r2SCAN+U predicts that GaBiCaO₄ (#61) (non-spin-polarized) has a mean atomic volume of 15.7 Å3/atom. r2SCAN meta-GGA predicts that Hf₃AlN₅ (#8) has a mean atomic volume of 12.1 Å3/atom. r2SCAN meta-GGA gives Pd₅IrZr₂ (#123) a mean atomic volume of 15.9 Å3/atom. HSE06 hybrid DFT gives FeCuO₂ (#88) a mean atomic volume of 14.8 Å3/atom. Experimentally, FeCuO2 (R-3m) has a volume of 11.41 Å³/atom (diffraction). r2SCAN+rVV10 gives Sn₃O₅ (#31) a mean atomic volume of 13.9 Å3/atom. r2SCAN+rVV10 gives VAu₂Sb (#2) a mean atomic volume of 19.2 Å3/atom. r2SCAN+rVV10 gives Bi2IrSe5 (P-1) a mean atomic volume of 26.6 Å3/atom. r2SCAN meta-GGA predicts that Ruddlesden-Popper RuBa₂O₄ has a mean atomic volume of 15.3 Å3/atom. r2SCAN+U predicts that AlCo₂LaO₅ (#1) has a mean atomic volume of 10.7 Å3/atom. HSE06 hybrid DFT predicts that InMn₂SmSi₂O₁₀ (#5) has a mean atomic volume of 11.4 Å3/atom. HSE06 hybrid DFT predicts that TaKS₄ (#1) has a mean atomic volume of 30.8 Å3/atom. r2SCAN meta-GGA predicts that IrTiO₄ (#65) has a mean atomic volume of 10.5 Å3/atom. r2SCAN+rVV10 predicts that MnZrP₂S (#139) has a mean atomic volume of 16.2 Å3/atom. r2SCAN+rVV10 predicts that MnRbP (#129) has a mean atomic volume of 24.1 Å3/atom. r2SCAN meta-GGA predicts that FeYSi (#129) has a mean atomic volume of 18.4 Å3/atom. r2SCAN+rVV10 gives Cs5Ag5ZnAs4 (P2/m) a mean atomic volume of 34.6 Å3/atom.